Simulation summary

CaPt2In (space group Cmc21) by r2SCAN => V/N 20.3 Å³/atom
Rb3As7 (space group P1) by r²SCAN+rVV10 => V/N 35.3 Å³/atom; vs experiment: Rb3As7 (P21/c): volume = 33.38 Å³/atom (diffraction)
beta-cristobalite-type GeO2 (space group I-42d) by r2SCAN => V/N 16.1 Å³/atom; vs experiment: GeO2 (P42/mnm): volume = 9.22 Å³/atom (diffraction)
Si5O7(BO3)2 (space group P-6) by r2SCAN => V/N 19.0 Å³/atom
KLi6AsSe2 (space group P4/nmm) by r2SCAN => V/N 18.4 Å³/atom
AlB3O6 (space group C2/c) by r²SCAN+rVV10 => V/N 9.0 Å³/atom
CuInO(AsO4) (space group C2/c) by r2SCAN => V/N 12.7 Å³/atom
Sr2InO3Br (space group P4/nmm) by r²SCAN+rVV10 => V/N 18.1 Å³/atom
Mg2HF3 (space group C2/m) by HSE06 => V/N 13.4 Å³/atom
Gd8O5N4H2 (space group R-3m) by r2SCAN => V/N 14.6 Å³/atom
SrCa2Br6 (space group Pbca) by r²SCAN+rVV10 => V/N 30.4 Å³/atom
LuFeO3 (space group Fddd) by r²SCAN+U => V/N 12.8 Å³/atom; vs experiment: LuFeO3 (Pnma): volume = 10.94 Å³/atom (diffraction)
LiRu2Si2 (space group I4/mmm) by r2SCAN => V/N 15.7 Å³/atom
RbKPbBr4 (space group Imma) by r2SCAN => V/N 43.5 Å³/atom
K5Mn6Sb6 (space group Cmm2) by PBE => V/N 30.1 Å³/atom
Np2In5Sn (space group P4/mmm) by r2SCAN => V/N 25.2 Å³/atom
K2MgSiSe4 (space group I-42m) by r²SCAN+rVV10 => V/N 26.0 Å³/atom
ThAsS (space group P4/nmm) by PBE => V/N 22.5 Å³/atom
CaEu2WO6 (space group C2/m) by r2SCAN => V/N 13.7 Å³/atom
NaBaAsO4 (space group P3m1) by r2SCAN => V/N 15.2 Å³/atom
MgVO2 (space group R-3m) by HSE06 => V/N 9.6 Å³/atom
UMgGa (space group P-62m) by r2SCAN => V/N 23.1 Å³/atom
C15 YCo2 by PBE => V/N 15.4 Å³/atom; vs experiment: volume = 15.65 Å³/atom (diffraction)
CsH4F5 (space group I41/a) by r2SCAN => V/N 15.5 Å³/atom
RbKBe2As2 (space group P-3m1) by r²SCAN+rVV10 => V/N 23.2 Å³/atom
Cs3TaS4 (space group P213) by r²SCAN+rVV10 => V/N 35.9 Å³/atom; vs experiment: Cs3TaS4 (Pnma): volume = 35.46 Å³/atom (153 K, diffraction)
NbPSe (space group Immm) by r²SCAN+rVV10 => V/N 17.4 Å³/atom; vs experiment: volume = 17.15 Å³/atom (diffraction)
Ni3Bi2S2 (space group I213) by r2SCAN => V/N 18.2 Å³/atom; vs experiment: Ni3Bi2S2 (C2/m): volume = 18.28 Å³/atom (diffraction)
CsRbAu2I6 (space group I-4m2) by r²SCAN+rVV10 => V/N 40.1 Å³/atom
TlLuTa2O8 (space group C2) by r2SCAN => V/N 12.1 Å³/atom
MnPdO2 (space group C2/m) by r2SCAN => V/N 11.4 Å³/atom
CsFe(CN)3 (space group R3m) by PBEsol => V/N 15.1 Å³/atom